At the DFT-r2SCAN level, orthorhombic BaSrCaFeO5 (Imm2) shows a ΔHf of -2.58 eV per atom.
According to MACE-MPA-0 (machine-learned potential), monoclinic Sr4Sn2TeSe5 (C2/m) has a ΔHf of -1.44 eV per atom.
According to HISS, trigonal LaScNi2Sn2 (P-3m1) (P = 3 GPa) has a cell volume per atom of 20.1 Å3/atom.
Experiment gives In0.5Ga0.5N (alloy, wurtzite, P63mc) a band gap of 1.75 eV (film, 295 K, optical absorption). According to DFT-PBEsol, tetragonal ordered In0.5Ga0.5N (I-42d) (biaxially strained by -0.5% in the (001) plane) has a computed band gap Eg of 0.49 eV.
According to DFT-r2SCAN, rhombohedral BaZn2Sn (R-3m) has a cell volume per atom of 27.3 Å3/atom.
When HfSiO4 (I41/amd) is measured, the volume is 10.73 Å³/atom (diffraction). At the DFT-PBEsol level, HfSiO4 (P21/m) shows a cell volume per atom of 10.5 Å3/atom.
According to AM05, tetragonal La3Ge (I4/mmm) has a ΔHf of -0.38 eV per atom.
According to DFT-PBEsol, tetragonal BaYTe2F (P4/mmm) has a ΔHf of -2.24 eV per atom.
According to DFT-HSE06, K3Ta2BiO9 (P-3m1) has a lattice parameter along the a axis of 5.703 Å, a unit-cell parameter c of 6.990 Å, a density ρ of 7.020 g/cm^3 and an average nearest-neighbor distance of 2.162 Å.
At the DFT-r2SCAN level, monoclinic TiPt2S6 (C2/m) (remark: doubtful) shows an electron effective mass of 0.52 m_0.
At the r2SCAN+SOC level, rhombohedral RbBaSrTlI6 (R3) shows a computed band gap Eg of 3.78 eV.
When KO4Cl (Pnma) is measured, the volume is 14.80 Å³/atom (120 K, diffraction). According to DFT-r2SCAN, tetragonal KO4Cl (I-42m) has a cell volume per atom of 16.8 Å3/atom.
At the DD-r2SCANH level, trigonal Cs3FI2 (P-3m1) (using the Cs3FBr2 cell parameters) shows a computed band gap Eg of 6.54 eV.
At the vdW-DF2 level, Rb2AsOF5 (I4mm) (+0.5% biaxial strain in the (110) plane) shows a cell volume per atom of 18.3 Å3/atom.
At the DFT-r2SCAN level, orthorhombic Cs2Pd2PtSe4 (Fmmm) (biaxially strained by +1.5% in the (010) plane) shows a lattice parameter along the a axis of 6.617 Å, a unit-cell parameter b of 11.25 Å, a unit-cell parameter c of 14.62 Å, a density ρ of 6.038 g/cm^3, an average nearest-neighbor distance of 2.766 Å and a distance from cesium to the closest atom in its first coordination shell of 3.799 Å.
At the mBEEF level, cubic NbTiMn4 (F-43m) (using the HfTiMn4 cell parameters) (remark: doubtful) shows a DOS within ~0.2 eV of EF of 0.582 states/eV per atom, a spin polarization P close to the Fermi level of 26.70 % and a maximum local spin moment of 1.898 Bohr magnetons.
According to DFT-r2SCAN, hexagonal CaZn2Si2 (P63/mmc) (remark: doubtful) has a DOS within ~0.2 eV of EF of 0.419 states/eV per atom.
According to MS1, orthorhombic LaAlTa2O8 (Imm2) has a ΔHf of -3.02 eV per atom.
At the DFT-PBEsol level, monoclinic Ca2Al3GaTe8 (Pm) (remark: doubtful) shows an average high-frequency dielectric constant of 9.251 and a zero-frequency electronic refractive index (directional average) of 3.042.
Experimentally, TiO2 (P42/mnm) has a band gap of 3.0 eV (rutile, bulk). At the DFT (LDA) level, rutile titanium dioxide shows a computed band gap Eg of 1.81 eV.
According to DFT-PBEsol, rhombohedral RbZn4P3 (R-3m) (remark: without LO-TO splitting) has a maximum zone-center phonon frequency (no LO-TO splitting) of 332 cm^-1.
According to rMS-RPBEl, Sr2AuP (Fm-3m) has a computed minimum vertical band gap of 1.111 eV.
At the DFT-PBEsol level, AlB2-type ScZn2 shows a density ρ of 5.836 g/cm^3, an average nearest-neighbor distance of 2.630 Å, a lattice parameter along the a axis of 4.294 Å, a unit-cell parameter c of 3.131 Å and an avg. NN distance at the Sc site (16 neighbors) of 3.127 Å.
At the HISS level, trigonal HgSnSe (P3m1) shows a bulk elastic modulus of 22 GPa.